DFT results

ordered PbHf0.5Zr0.5O3 in Fm-3m, on the lattice of Pb2HfTiO6 by DFT-HSE06 => calculated band gap 3.48 eV
HfTaW6S12Se4 in Imm2, at 1 GPa by DFT-r2SCAN => density of states within about 0.4 eV of the Fermi level 0.166 states/eV per atom
Nb3Cr8Zn in P3m1 by HISS => density of states within about 0.4 eV of the Fermi level 0.530 states/eV per atom
BaAu2SnTe3Se in P1 by HISS => electron effective mass 0.35 electron masses
ZrNi2P2 in I4/mmm by DFT-PBEsol => density of states within about 0.2 eV of the Fermi level 0.375 states/eV per atom
C6H6N4O2 in P-1, +1.5% biaxial strain in the (001) plane by HSE06+BSE => binding energy of the lowest direct exciton 2.419 eV, energy of the lowest bright exciton 2.927 eV
Be3Hg3SeTe5 in P3m1, +1% uniaxial strain along [0001] by DFT-HSE06 => calculated smallest direct gap 0.308 eV
NaNCO in R3m by AFQMC => cohesive energy 5.084 eV/atom
Hf2TiS4Se2 in Cm, -0.5% biaxial strain in the (001) plane by rev-vdW-DF2 (remark: doubtful: the gap is so narrow that the bands may be crossed or inverted) => calculated band gap 0.09 eV
Ca3Co3PbSn2 in Imm2 by DFT-PBE => largest spin moment on one atom 1.080 μB
CS2 in Cmce by TASK (remark: doubtful) => electron effective mass 2.37 electron masses
PbHg3S4 in P-43m by DFT (LDA) => hole mass (harmonic mean over directions) 1.295 m_e, shear modulus (Hill average) 5.46 GPa, Young's modulus (Hill average) 15.91 GPa, elastic constant C11 69.84 GPa, elastic constant C12 58.61 GPa
Zr3Pt2NiGe3 in P3m1, +0.5% biaxial strain in the (11-20) plane by DFT-PBEsol => hole mass (harmonic mean over directions) 0.527 m_e, energy relative to the unstrained cell 0.751 meV/atom, mean in-plane stress, positive in tension 1.302 GPa
CoAg2Cu in P4/mmm by DFT-r2SCAN => formation energy 0.28 eV per atom
BeHg4Te5 in I-4 by HSEsol => calculated band gap 0.54 eV
pyrite-type PdSe2, at 5 GPa by DFT-HSE06 => volume 19.0 Å³ per atom; vs observed: PdSe2 (Pbca) at ambient pressure: volume = 21.20 Å³/atom (diffraction)